Calculated properties

Within mBEEF, Ag2CdZrS4 [I-42m] ((100) in-plane biaxial strain of -1.5%) is found to have an atomic volume of 24.9 A^3/atom. Hf2Co3Al [R-3m] was studied in PET-OMat-S (machine-learned potential), where its ΔE_f equals -0.48 eV per atom. Cu2MgGeTe4 [I-4] was studied in r2SCAN, where its C33 equals 68.80 GPa, its C44 equals 28.96 GPa, its Voigt-Reuss-Hill Poisson ratio ν_VRH equals 0.309, its longitudinal sound velocity v_l (polycrystalline) equals 3.820 km s⁻¹, its transverse wave speed c_T in a polycrystalline solid equals 2.008 km s⁻¹ and its Debye temperature from elastic wave velocities equals 219.0 K. InNbO4 [Pnc2] (+1.2% biaxial strain in the (001) plane) was studied in r2SCAN+D3(BJ), where its computed bandgap equals 3.73 eV. Within r2SCAN+rVV10, PdNiGe [P4/nmm] ((110) in-plane biaxial strain of -1.5%) is found to have a density of states within about 0.2 eV of the Fermi energy of 0.160 states/eV per atom. In6P2AsSb3 [P3m1] was studied in r2SCAN, where its atomic volume equals 30.8 A^3/atom. Hf4Si2AsPTe4 [I-42m] was studied in r2SCAN+D3(BJ), where its density of states within about 0.4 eV of the Fermi energy equals 0.219 states/eV per atom, its maximum zone-centre vibrational frequency of the computational cell equals 368.4 cm⁻¹ and its ΔH_mix relative to Hf2SiAsTe2 (P-4m2) and Hf2SiPTe2 (P-4m2) equals 1.225 meV per atom. BaTa2F6 [P-31m] (using the BaV2F6 cell parameters) was studied in r2SCAN (remark: without LO-TO splitting), where its highest phonon wavenumber at q = 0 (without LO–TO splitting) equals 442 cm⁻¹. Experimentally, unstrained ZnSe (zincblende, F-43m) has a highest zone-centre phonon of 207 cm⁻¹ (Raman scattering). Within PBEsol, NaCl-type zinc selenide ((001) in-plane biaxial strain of +2%) (remark: without LO-TO splitting) is found to have a highest phonon wavenumber at q = 0 (without LO–TO splitting) of 119 cm⁻¹. Within r2SCAN, CsKHgF6 [P3m1] (using the CsRbHgF6 cell parameters) is found to have an average K-site bond length (12 nearest neighbors) of 3.071 angstrom. Within SCAN, Ru2CuNi [P4mm] is found to have an atomic volume of 12.1 A^3/atom. Within r2SCAN, LiCuHfBr6 [R3] is found to have a ΔE_f of -1.47 eV per atom. Ir3Rh [P4/mmm] was studied in HISS, where its computed bandgap equals 0.00 eV. Within r2SCAN, Cu2SnTe3 [Imm2] ((001) in-plane biaxial strain of +1.6%) is found to have an atomic volume of 29.1 A^3/atom. ordered WSe1.25Te0.75 [P3m1] was studied in r2SCAN+rVV10 (remark: doubtful), where its directionally averaged hole effective mass (harmonic mean) equals 1.161 m₀. Within OFR2, YRhCuZn [F-43m] is found to have a ΔE_f of -0.33 eV per atom.